First-principles data

Crystal, Symmetry, System, Method, Calculated smallest direct gap [eV], lab value
trigonal PbSiC₂, "P3m1, no. 156", -, GLLB-SC, 0.652, -
SbNbC2, -, "sheet, -1.2% uniaxial strain in its plane, at right angles to a shortest lattice vector", HSE06@PBE, 2.243, -
tetragonal HfS₂, "P4₂/nmc, no. 137", -, GGA-PBE, 0.711, -
rhombohedral Li₂GeMoO₆, "R-3, no. 148", under +4.5% shear between [11-20] and [1-100], optB88-vdW, 2.291, -
tetragonal SrCaTi₂O₆, "P4/mmm, no. 123", -, DFT-LDA, 2.096, -
GaAl3Sb4, P-4m2, -, GW (G0W0@PBE), 1.519, -
trigonal Zn₄SSe₂Te, "P3m1, no. 156", "+2.4% (0001) biaxial strain, out-of-plane dimension fixed", GW (G0W0@PBE), 1.134, -
tetragonal Pb₂ZrSnO₆, "I4/m, no. 87", -, GGA-PBE, 2.298, -
triclinic AgScSTe, "P1, no. 1", in the AgInSTe lattice, HSE06 hybrid DFT, 2.095, -
monoclinic SnGe₃Si₂N₈, "Pm, no. 6", "biaxial ε∥ = +1.5%, (001) plane", PBE+D3(BJ), 2.194, -
monoclinic K₆TaNbSe₁₆, "C2, no. 5", "biaxial ε∥ = -2%, (001) plane", HSE06@PBE, 1.795, -
rhombohedral GaBP₂, "R3m, no. 160", "biaxial ε∥ = -0.8%, (0001) plane", HSE06@PBE, 2.070, -
orthorhombic Sb₂O₃, "Fdd2, no. 43", -, DFT-LDA, 2.720, "Sb2O3 (Pccn): band gap = 3.32 eV (powder, UV-Vis diffuse reflectance)"
TiSi2O6, C2, +1% biaxial strain in the (100) plane, GGA-PBE, 4.250, -
trigonal Al₃NP₂, "P3m1, no. 156", "biaxial ε∥ = -1.5%, (0001) plane", r2SCAN meta-GGA, 0.473, -
tetragonal YScInN₃, "I4mm, no. 107", "biaxial ε∥ = -2%, (100) plane", HSE03, 1.415, -